Computed values

TaW₂ in Cmme, #67 by r2SCAN → a-axis length 3.191 Å, length of lattice vector b 4.564 Å, lattice parameter c 13.60 Å, density ρ 18.40 g cm⁻³, average distance from each atom to its closest neighbor 2.741 Å
HfZrTi₂S₈ in P3m1, #156, uniaxial strain ε = -3% along [112̄0] by r2SCAN+D3(BJ) → a-axis length 3.527 Å, lattice parameter c 23.18 Å, density ρ 4.214 g cm⁻³, average distance from each atom to its closest neighbor 2.469 Å, shortest bond length from S to its first coordination sphere 2.426 Å, longest S–neighbour distance in the first coordination sphere 2.540 Å
γ-Si₃N₄ by r2SCAN → a-axis length 7.731 Å, density ρ 4.033 g cm⁻³, average distance from each atom to its closest neighbor 1.803 Å, shortest bond length from N to its first coordination sphere 1.773 Å, longest N–neighbour distance in the first coordination sphere 1.877 Å; vs measured: a = 7.8 Å (γ, powder, X-ray diffraction), density = 4.012 g/cm³ (γ (cubic spinel), polycrystal)
BeZn₄Se₂Te₃ in Cm, #8, external pressure of 2 GPa by r2SCAN → a-axis length 21.22 Å, length of lattice vector b 4.089 Å, lattice parameter c 5.772 Å, density ρ 5.589 g cm⁻³, average distance from each atom to its closest neighbor 2.427 Å, shortest bond length from Te to its first coordination sphere 2.436 Å
LaYPtPd in Amm2 by r2SCAN → a-axis length 4.568 Å, length of lattice vector b 3.843 Å, lattice parameter c 10.83 Å, density ρ 9.248 g cm⁻³, average distance from each atom to its closest neighbor 2.973 Å
MgCdSSe in P3m1, +2% biaxial strain in the (0001) plane by r2SCAN → a-axis length 4.271 Å, lattice parameter c 20.01 Å, density ρ 3.904 g cm⁻³, average distance from each atom to its closest neighbor 2.568 Å, shortest bond length from Mg to its first coordination sphere 2.539 Å, longest Mg–neighbour distance in the first coordination sphere 2.592 Å
Si₃Ge₂Sn in I4̄m2, #119, uniaxial strain ε = -1.2% along [001] by r2SCAN → a-axis length 4.032 Å, lattice parameter c 16.94 Å, density ρ 4.198 g cm⁻³, average distance from each atom to its closest neighbor 2.433 Å, shortest bond length from Sn to its first coordination sphere 2.582 Å, longest Sn–neighbour distance in the first coordination sphere 2.582 Å
LuAlB2O6 in R-3 by r2SCAN → a-axis length 4.672 Å, lattice parameter c 15.04 Å, density ρ 5.599 g cm⁻³, average distance from each atom to its closest neighbor 1.517 Å
NaRhO₂ in R3m, #160 by r2SCAN → a-axis length 3.093 Å, lattice parameter c 15.98 Å, density ρ 5.939 g cm⁻³, average distance from each atom to its closest neighbor 2.141 Å
Al₃Zn₂Sn in P4/mmm, #123 by r2SCAN (remark: doubtful: the k-mesh, or the interpolation on it, may be too coarse) → a-axis length 2.975 Å, lattice parameter c 11.86 Å
K2CdPbO4 in P2/m by HSE06 → a-axis length 5.886 Å, length of lattice vector b 3.418 Å, lattice parameter c 6.418 Å, density ρ 6.230 g cm⁻³, average distance from each atom to its closest neighbor 2.335 Å, β (conventional cell) 107.6 °
Ti5ZnAl4 in P4/mmm by r2SCAN → a-axis length 2.805 Å, lattice parameter c 20.18 Å, density ρ 4.316 g cm⁻³, average distance from each atom to its closest neighbor 2.798 Å
CsSnGaF₆ in P1, #1, uniaxial strain ε = -2.4% along [001] by PBEsol → a-axis length 5.667 Å, length of lattice vector b 5.721 Å, lattice parameter c 5.672 Å, density ρ 4.450 g cm⁻³, longest F–neighbour distance in the first coordination sphere 2.209 Å, average Poisson strain 0.463 %
infinite-layer SrCuO₂ in P4/mmm, #123, uniaxial strain ε = +3.6% along [110] by r2SCAN → a-axis length 3.960 Å, lattice parameter c 3.426 Å, density ρ 5.667 g cm⁻³, average distance from each atom to its closest neighbor 2.139 Å, shortest bond length from O to its first coordination sphere 1.980 Å, longest O–neighbour distance in the first coordination sphere 1.980 Å; vs measured: unstrained SrCuO2 (Cmcm): density = 5.32 g/cm³ (single crystal, X-ray density); unstrained SrCuO2 (P4/mmm): a = 3.926, c = 3.432 Å (powder)
In₂Ga₂N₃Sb in R3m, #160, external pressure of 8 GPa by r2SCAN → a-axis length 3.289 Å, lattice parameter c 41.33 Å, density ρ 6.856 g cm⁻³, average distance from each atom to its closest neighbor 2.091 Å, shortest bond length from Ga to its first coordination sphere 1.918 Å, longest Ga–neighbour distance in the first coordination sphere 1.996 Å
ScTaO₄ in I4̄m2, #119 by HSE06 → a-axis length 3.915 Å, lattice parameter c 10.28 Å, density ρ 6.112 g cm⁻³, average distance from each atom to its closest neighbor 1.986 Å
K₂TaNbO₆ in Imm2, #44, (010) in-plane biaxial strain of -1% by r2SCAN → a-axis length 5.619 Å, length of lattice vector b 7.998 Å, lattice parameter c 5.631 Å, density ρ 5.880 g cm⁻³, strain perpendicular to the (010) plane 0.485 %
SnSiGe2 in P3m1, at 1.5 GPa by r2SCAN → a-axis length 4.078 Å, lattice parameter c 6.776 Å, density ρ 4.969 g cm⁻³, average distance from each atom to its closest neighbor 2.481 Å, shortest bond length from Ge to its first coordination sphere 2.449 Å, longest Ge–neighbour distance in the first coordination sphere 2.559 Å
1T-PdSe2 in P-3m1, +2% uniaxial strain along [0001] by r2SCAN → a-axis length 3.747 Å, lattice parameter c 5.130 Å, density ρ 7.036 g cm⁻³, average distance from each atom to its closest neighbor 2.526 Å, shortest bond length from Pd to its first coordination sphere 2.526 Å, longest Pd–neighbour distance in the first coordination sphere 2.526 Å; vs measured: unstrained PdSe2 (distorted pyrite-type orthorhombic, Pbca): density = 6.77 g/cm³
A15 Cr₃Pt, external pressure of 4.5 GPa by r2SCAN → a-axis length 4.613 Å, density ρ 11.88 g cm⁻³, average distance from each atom to its closest neighbor 2.374 Å, shortest bond length from Cr to its first coordination sphere 2.306 Å, longest Cr–neighbour distance in the first coordination sphere 2.825 Å, volume change -1.546 %; vs measured: Cr3Pt (Pm-3n) at ambient pressure: a = 4.712 Å (diffraction)
cubic ZrN, (111) in-plane biaxial strain of -1.6% by r2SCAN → a-axis length 4.560 Å, density ρ 7.377 g cm⁻³, average distance from each atom to its closest neighbor 2.280 Å, shortest bond length from Zr to its first coordination sphere 2.280 Å, longest Zr–neighbour distance in the first coordination sphere 2.280 Å, strain perpendicular to the (111) plane 1.437 %; vs measured: unstrained ZrN (NaCl type, Fm-3m): a = 4.567 Å; unstrained ZrN (cubic, Fm-3m): density = 7.3 g/cm³ (293 K)
Zr2Co in I4/mcm by r2SCAN → a-axis length 6.296 Å, lattice parameter c 5.566 Å, density ρ 7.267 g cm⁻³, average distance from each atom to its closest neighbor 2.708 Å; vs measured: a = 6.36, c = 5.514 Å (303 K, powder XRD)
Ag₂P₂O₇ in C2/m, #12 by r2SCAN → a-axis length 7.212 Å, length of lattice vector b 8.964 Å, lattice parameter c 4.547 Å, density ρ 4.640 g cm⁻³, average distance from each atom to its closest neighbor 1.639 Å, β (conventional cell) 108.4 °
BiSbSe₂Te in P2₁/m, #11, external pressure of 1 GPa by r2SCAN+D3(BJ) → a-axis length 7.199 Å, length of lattice vector b 4.148 Å, lattice parameter c 10.05 Å, density ρ 7.019 g cm⁻³, average distance from each atom to its closest neighbor 2.821 Å, shortest bond length from Sb to its first coordination sphere 2.667 Å
Mg2Cd3S3Te2 in R3m, -1.6% uniaxial strain along [11-20] by HSE06 → a-axis length 4.305 Å, lattice parameter c 53.14 Å, density ρ 4.357 g cm⁻³, average distance from each atom to its closest neighbor 2.568 Å, shortest bond length from S to its first coordination sphere 2.447 Å, longest S–neighbour distance in the first coordination sphere 2.597 Å
zircon-type LuVO₄ in I4₁/amd, #141, uniaxial strain ε = +1.2% along [001] by r2SCAN → a-axis length 6.992 Å, lattice parameter c 6.290 Å, density ρ 6.262 g cm⁻³, average distance from each atom to its closest neighbor 1.796 Å, shortest bond length from O to its first coordination sphere 1.708 Å, longest O–neighbour distance in the first coordination sphere 1.708 Å; vs measured: LuVO4 (zircon-type, I41/amd): density = 6.266 g/cm³ (single crystal, 296 K, X-ray density, single-crystal X-ray diffraction); unstrained LuVO4 (zircon, I41/amd): a = 7.023, c = 6.231 Å (298 K, powder XRD Rietveld)
MoN₂ in P6₃/mmc, #194, uniaxial strain ε = +1.6% along [11̄00] by r2SCAN → a-axis length 2.947 Å, lattice parameter c 7.708 Å, density ρ 7.175 g cm⁻³, average distance from each atom to its closest neighbor 1.618 Å, shortest bond length from N to its first coordination sphere 1.382 Å, longest N–neighbour distance in the first coordination sphere 1.382 Å
Mg₂PbSiSb₄ in I4̄, #82, (001) in-plane biaxial strain of +0.8% by r2SCAN → a-axis length 6.543 Å, lattice parameter c 12.49 Å, density ρ 4.787 g cm⁻³, average distance from each atom to its closest neighbor 2.693 Å, shortest bond length from Si to its first coordination sphere 2.590 Å, longest Si–neighbour distance in the first coordination sphere 2.590 Å
Al₃InS₆ in Cm, #8, (001) in-plane biaxial strain of +1% by r2SCAN → a-axis length 12.70 Å, length of lattice vector b 6.840 Å, lattice parameter c 7.006 Å, density ρ 2.475 g cm⁻³, average distance from each atom to its closest neighbor 2.260 Å, shortest bond length from Al to its first coordination sphere 2.206 Å
Y₂CN₂O₂ in P3̄m1, #164, (0001) in-plane biaxial strain of -1.5% by r2SCAN → a-axis length 3.651 Å, lattice parameter c 8.278 Å, density ρ 4.341 g cm⁻³, average distance from each atom to its closest neighbor 1.783 Å, shortest bond length from C to its first coordination sphere 1.229 Å, longest C–neighbour distance in the first coordination sphere 1.229 Å
BaS₃ in Aea2, #41 by r2SCAN → a-axis length 7.043 Å, length of lattice vector b 8.633 Å, lattice parameter c 7.530 Å, density ρ 3.387 g cm⁻³, average distance from each atom to its closest neighbor 2.343 Å, mean nearest-neighbor distance dNN(S) 2.078 Å; vs measured: BaS3 (P-421m): density = 3.94 g/cm³
PdAu2Sn4 in R-3m, +1% uniaxial strain along [0001] by r2SCAN → a-axis length 4.420 Å, lattice parameter c 28.64 Å, density ρ 10.03 g cm⁻³, average distance from each atom to its closest neighbor 2.771 Å, shortest bond length from Pd to its first coordination sphere 2.775 Å, longest Pd–neighbour distance in the first coordination sphere 2.807 Å